Computed values

ordered ZnTe₀.₂₅Se₀.₂₅S₀.₅ (space group I4̄) by DFT (r2SCAN) → bulk modulus B 66 GPa
Ir₁₇Ru₁₀ (space group F4̄3m) by DFT (r2SCAN) → bulk modulus B 362 GPa
CdNaAs₇O₁₈ (space group R3m) by r2SCAN+rVV10 → bulk modulus B 110 GPa
ZnSe2O5 (space group Pbcn) by DFT (r2SCAN) → bulk modulus B 70 GPa
MgSi₂O₅ (space group Pbcn) by DFT (r2SCAN) → bulk modulus B 97 GPa
InPd₅Hf₃ (space group P4/nmm) by DFT (r2SCAN) → bulk modulus B 151 GPa
Pd₁₃Rh₂Y₅ (space group P4/mmm) by DFT (r2SCAN) → bulk modulus B 140 GPa
CdCa₂O₃ (space group Fddd) by DFT (r2SCAN) → bulk modulus B 126 GPa
Ga₂S₃ (space group I4cm) by DFT (r2SCAN) → bulk modulus B 30 GPa; vs experimental value: Ga2S3 (Cc): bulk modulus = 49 GPa (powder, high-pressure X-ray diffraction data of Lai et al.)
Sn₄HfO₆ (space group P4̄2₁c) by DFT (r2SCAN) → bulk modulus B 31 GPa
Ga₄Au₃K (space group P4/mmm) by DFT (r2SCAN) → bulk modulus B 60 GPa
YCa₅Ge₃ (space group Imm2) by DFT (r2SCAN) → bulk modulus B 43 GPa
Ni4Ga3Al (space group Im-3m) by DFT-PBEsol → bulk modulus B 177 GPa
Cr₄V (space group I4/m) by DFT (r2SCAN) → bulk modulus B 117 GPa
Nb₂Sc₃C₄ (space group R3̄m) by DFT (r2SCAN) → bulk modulus B 163 GPa
WNa₅SbSe₈ (space group Fdd2) by r2SCAN+rVV10 → bulk modulus B 20 GPa
Pb₂K₂Si₂O₇ (space group P3̄m1) by DFT (r2SCAN) → bulk modulus B 48 GPa
LaNb3O6 (space group P63/mcm) by DFT (r2SCAN) → bulk modulus B 165 GPa
Ta₃CdS₆ (space group P6₃22) by DFT (r2SCAN) → bulk modulus B 75 GPa
Ni₂₅ZrY₄ (space group Cmmm) by DFT (r2SCAN) → bulk modulus B 170 GPa
Mg24Zn4V3MoO32 (space group P4/mmm) by r2SCAN+U → bulk modulus B 172 GPa
Ga₇Zn₄Ca₃ (space group Immm) by DFT (r2SCAN) → bulk modulus B 61 GPa
Hf₂ScCaON₃ (space group P4/nmm) by DFT (r2SCAN) → bulk modulus B 203 GPa
RuZr₆Sb₂ (space group P6̄2m) by DFT (r2SCAN) → bulk modulus B 122 GPa